Experimentally, AlAs (F-43m) has a thermal conductivity of 0.8 W/(cm K), or 80 W/(m K) (zincblende). According to r²SCAN, zinc-blende aluminum arsenide (F-43m) has a lattice contribution to the thermal conductivity along a at 300 K (Boltzmann transport, r2SCAN functional) of 101.92 W m-1 K-1, a lattice thermal conductivity along the b axis at 300 K (BTE, r2SCAN) of 101.92 W m-1 K-1, a κph ∥ c (300 K, BTE, r2SCAN) of 101.92 W m-1 K-1, a phonon mean free path at 50% cumulative lattice thermal conductivity at 300 K (BTE, r2SCAN) of 415.0 nm, a directionally averaged lattice thermal conductivity κl at 300 K for a monoisotopic composition (Peierls–Boltzmann equation, r2SCAN) of 101.92 W m-1 K-1 and a r2SCAN BTE 4ph share of heat-carrying phonon scattering at T = 300 K of 17.8 %.
At the r²SCAN level, Cu3AsTe4 (I-42m) shows a shear elastic modulus of 22 GPa and a modulus of elasticity of 58 GPa.
At the r2SCAN+rVV10 level, a (114) slab of Pd₇InGa₂ (I4/mmm) shows a work function of 4.74 eV.
At the AMSET without the carriers' screening of phonons (r2SCAN's bands fitted to HSE06's, with spin-orbit coupling) level, MgCdGe2As4 (I-4) (temperature: 900, bands: hse06, carriers: electrons, doping: 19) shows a relative contribution of polar optical phonons to electron scattering in the pure crystal at 900 K of 88 %, a polar optical phonon scattering rate of electrons in the pure crystal at 900 K of 21.4 per ps, an electrical conductivity σ calculated with AMSET for 10¹⁹ cm⁻³ electron doping at 900 K of 540 S/cm and a S (AMSET, ne = 10¹⁹ cm⁻³, T = 900 K) of -151 μV/K.
As measured, MnCr2O4 (Fd-3m) has a band gap of 2.5 eV (single crystal, 10 K, optical conductivity onset from reflectivity). At the r2SCAN+U+rVV10 level, spinel manganese chromite shows a theoretical band-gap energy of 2.82 eV.
According to r2SCAN+U, WMoO₄ (P2₁/c) has a magnetization M of 0.67 μB per atom.
According to vdW-DF-cx, InAsSe (Pnma) has a magnetization M of 0.00 μB per atom.
At the r²SCAN level, HgZn2Se3 (Cc) (temperature: 300) shows a κph ∥ c (300 K, BTE, r2SCAN) of 1.78 W m-1 K-1.
At the rev-vdW-DF2 level, PaCF (C2/m) shows an E_form of -1.88 eV/atom.
At the r2SCAN+rVV10 level, TlNbCl₆ (C2/c) shows a mass density of 4.12 g/cm^3, a formation energy ΔEcp relative to the most competing phases of -45 meV/atom and a cohesive energy (E_coh) of 3.66 eV/atom.
At the r²SCAN level, the (0001) surface of V3Mn3Si2 (R3m) shows a surface energy σ of 2.41 J/m2.
According to HSE, CdAlSbS (I2₁2₁2₁) has a theoretical band-gap energy of 1.25 eV.
As measured, CuGaS2 (I-42d) has an electronic permittivity of 6.15 (298 K). According to r²SCAN, chalcopyrite CuGaS2 (I-42d) has an ion-clamped dielectric constant of 7.41, a lowest optical phonon frequency at Γ of 84 1/cm, a highest zone-centre vibrational frequency including the LO shift of 390 1/cm and a Pekar factor 1/ε∞ − 1/ε_0 of 0.0323.
At the HSE level, ZnAl₂SnP₄ (I-42m) shows a HSE06 Fermi surface complexity factor for electrons of 1, a smallest principal electron effective mass (HSE06) of 0.42 m0, a HSE06 conduction-band effective mass in the heavy-mass direction of 0.68 m0, a min[E_CB2(k) − E_CB1(k)] for k near the CBM (HSE06) of 0.09 eV, an assured n-type complexity factor calculated with the HSE06 hybrid functional of 1 and an assured electron density-of-states effective mass (HSE06) of 0.56 m0.
At the r²SCAN level, a (100) slab of eta-carbide-type Zr₄Pd₂O shows a surface energy σ of 1.87 J/m2.
According to r2SCAN+rVV10, a (10-14) slab of CaErTe₂ (R-3m) has a work function of 2.77 eV.